Calculated properties

A15 V3Al, +1.5% (001) biaxial strain / PBEsol / mean atomic volume: 13.5 Å³ per atom
Cs2RbMg12As9 (No. 65) / PBEsol / mean atomic volume: 26.2 Å³ per atom
CsReF6 (No. 166) / PBEsol / mean atomic volume: 18.8 Å³ per atom; vs experiment: CsReF6 (R-3): volume = 18.11 Å³/atom (diffraction)
PN2F5 (P1) / r²SCAN+D3(BJ) / mean atomic volume: 14.9 Å³ per atom